## Li$_{2}$Sr$_{2}$CTe (Pmn2$_{1}$), +1.6% [100] uniaxial strain
DFT (PBEsol) results
atomic volume: 21.8 Å3/atom

## Pb$_{4}$S$_{2}$SeTe (P2/m), (001)-plane biaxial strain: -1.5%
revTPSS results
atomic volume: 28.4 Å3/atom

## ScInGa$_{2}$Se$_{6}$ (P$\bar{3}$m1)
DFT (PBE) results
atomic volume: 25.7 Å3/atom

## Sn$_{2}$Pb$_{3}$Si$_{3}$ (R3m), (0001)-plane biaxial strain: -1%
DFT (PBEsol) results
atomic volume: 32.0 Å3/atom

## MoSi2-type Cr$_{2}$Al
DFT (PBEsol) results
atomic volume: 12.2 Å3/atom

## ScGaAl$_{2}$N$_{4}$ (P3m1)
DFT (PBEsol) results
atomic volume: 11.6 Å3/atom

## Gd$_{2}$La$_{2}$Ni$_{3}$O$_{10}$ (I4/mmm)
PBE+U results
atomic volume: 12.0 Å3/atom

## CoRhIr$_{2}$Cu$_{2}$ (Pmm2)
DFT (PBEsol) results
atomic volume: 12.6 Å3/atom

## Pb3CoNb2O9 (Cm)
PBE+U results
atomic volume: 14.2 Å3/atom

## HfZr$_{3}$O$_{8}$ (P$\bar{4}$m2)
MACE-MPA-0 (machine-learned potential) results
atomic volume: 11.6 Å3/atom

## corundum-type Ti$_{2}$O$_{3}$ (R$\bar{3}$c)
DFT (PBE) results
atomic volume: 10.5 Å3/atom
observed: volume = 10.44 Å³/atom (diffraction)

## InGaAsSb (Pmm2), (100)-plane biaxial strain: -2.4%
DFT (PBEsol) results
atomic volume: 27.6 Å3/atom

## ScInAlN3 (I4mm)
DFT (PBEsol) results
atomic volume: 10.9 Å3/atom

## Mg$_{10}$TlIn (C2), (001)-plane biaxial strain: -1.2%
DFT (PBE) results
atomic volume: 22.9 Å3/atom

## In2Ge2O5 (P-3m1)
rev-vdW-DF2 results
atomic volume: 13.6 Å3/atom

## In$_{7}$P$_{5}$As$_{2}$ (R3m)
DFT (PBE) results
atomic volume: 27.8 Å3/atom